First-principles data

| formula | symmetry | system | experimental value | theory | remark | result |
|---|---|---|---|---|---|---|
| hexagonal C2GaSiTi4 | P-6m2 | - | - | PBEsol | - | heat of formation -0.9 eV/atom |
| LaAu4Al3 | P4/mmm | - | - | HSE06 | - | bulk modulus 100 GPa |
| double perovskite IrLa2O6Zn | - | 7.5 GPa | IrLa2O6Zn (monoclinic double perovskite, P21/c) at ambient pressure: ordered moment 0.87 μB (for Ir, 1.8 K, neutron powder diffraction) | PBEsol | - | average DOS within approximately ±0.4 eV of the Fermi level 0.525 states/eV per atom; spin polarization near the Fermi level -27.77 %; maximum local spin moment 0.499 Bohr magnetons |
| cubic MgPtNiIn intermetallic | F-43m | 6 GPa | - | revTPSS | - | average DOS within approximately ±0.2 eV of the Fermi level 0.498 states/eV per atom; average band velocity magnitude at E_F 6.820 10⁵ m/s |
| hexagonal AlAsIn5N5 | P-6m2 | - | - | r2SCAN+rVV10 | - | average DOS within approximately ±0.4 eV of the Fermi level 0.132 states/eV per atom |
| tetragonal CrFe3 intermetallic | P4/mmm | - | - | BLYP | doubtful | average DOS within approximately ±0.2 eV of the Fermi level 1.078 states/eV per atom; average band velocity magnitude at E_F 2.198 10⁵ m/s; spin polarization near the Fermi level 30.15 %; maximum local spin moment 2.521 Bohr magnetons; E − E(R-3m) -10.76 meV per atom |
| monoclinic barium hafnium zirconium antimonide Ba3HfZr2Sb6 | C2/m | - | - | r²SCAN | - | V/N 33 Å³ per atom |
| cubic C12O12Ru4S4 | I-43m | 4.5 GPa | - | optB88-vdW | - | V/N 14 Å³ per atom |
| monoclinic CrPTe3 | C2/m | (001)-plane biaxial strain: -2% | - | rev-vdW-DF2 | - | a 6.726 Å; b 11.49 Å; lattice constant c 7.185 Å; D_calc 5.867 g/cm3; average nearest-neighbour interatomic distance 2.553 Å; minimum distance from Cr to its nearest neighbors 2.698 Å |
| rhombohedral Ta2V3W intermetallic | R-3m | (11-20)-plane biaxial strain: -1% | - | r²SCAN | doubtful: the average over energy may be far from the value at the Fermi level itself, and can even change the other way | average DOS within approximately ±0.2 eV of the Fermi level 0.475 states/eV per atom |
| monoclinic HfS5SeSn2 | Cm | 1.5 GPa | - | rev-vdW-DF2 | - | electron band mass 1.06 m₀ |
| orthorhombic Ag12CuAu intermetallic | Cmmm | uniaxially strained by -1% along [100] | - | r²SCAN | - | average DOS within approximately ±0.4 eV of the Fermi level 0.254 states/eV per atom |
| monoclinic HSbTe2 | C2/m | - | - | HSE06+D3 | - | calculated band gap 0.6 eV |
| hexagonal C4Ge3Si | P-6m2 | uniaxially strained by -1% along [11-20] | - | r2SCAN+rVV10 | - | strain averaged over the two transverse directions 0.179 % |
| In5Ga2AlN8 | P3m1 | - | - | PBE0 | - | calculated lowest direct bandgap 1.862 eV |
| W3Ir | Pm-3n | - | - | r²SCAN | - | bulk modulus 337 GPa |